We ran r²SCANh on rhombohedral Ni4SrO8 in R-3m, #166 and found that its volume per atom is 12.6 Å^3/atom.
When orthorhombic germanium telluride in Pnma, #62 is calculated with r²SCAN+D4, the volume per atom is 28.7 Å^3/atom. Measurements on GeTe (Fm-3m) find a volume of 27.16 Å³/atom (diffraction).
When monoclinic Fe2Cu2Ge4O13 in P21/m, #11 is calculated with r²SCAN+U, the volume per atom is 12.0 Å^3/atom. Experiment gives it a volume of 11.84 Å³/atom (250 K, diffraction).
We ran r²SCAN+rVV10 on tetragonal InZn2AgTe4 in I-4, #82 and found that its volume per atom is 30.6 Å^3/atom.
We ran r2SCAN on rhombohedral ScLuN2 in R-3m, #166 and found that its volume per atom is 12.3 Å^3/atom.
We ran r²SCAN+rVV10 on orthorhombic SnLu2O5 in Cmcm, #63 and found that its volume per atom is 14.7 Å^3/atom.
When HgCd4Te5 in I-4 is calculated with r²SCAN+rVV10, the volume per atom is 34.6 Å^3/atom.
When hexagonal RuScP in P-62m, #189 is calculated with r2SCAN, the volume per atom is 14.9 Å^3/atom.
We ran r²SCAN+rVV10 on tetragonal TlKCl4 in I41/a, #88 and found that its volume per atom is 29.4 Å^3/atom. In experiments on it, the volume is 30.33 Å³/atom (diffraction).
When Zr3AuO in Cmcm is calculated with r2SCAN, the volume per atom is 17.5 Å^3/atom.
When orthorhombic Mn2VGe3 in Cmmm, #65 is calculated with r2SCAN, the volume per atom is 16.0 Å^3/atom.
We ran HSE06 on monoclinic Ti3Pb2O8 in C2/m, #12 and found that its volume per atom is 14.2 Å^3/atom.
We ran r2SCAN on monoclinic Sn2Te5 in C2/m, #12 and found that its volume per atom is 33.4 Å^3/atom.
We ran r2SCAN on trigonal HfLi2N2 in P-3m1, #164 and found that its volume per atom is 9.9 Å^3/atom.
We ran r²SCAN+D4 on monoclinic Ti3Se2S4 in C2/m, #12 and found that its volume per atom is 20.6 Å^3/atom.
We ran r2SCAN on delafossite YCuO2 in R-3m and found that its volume per atom is 15.3 Å^3/atom.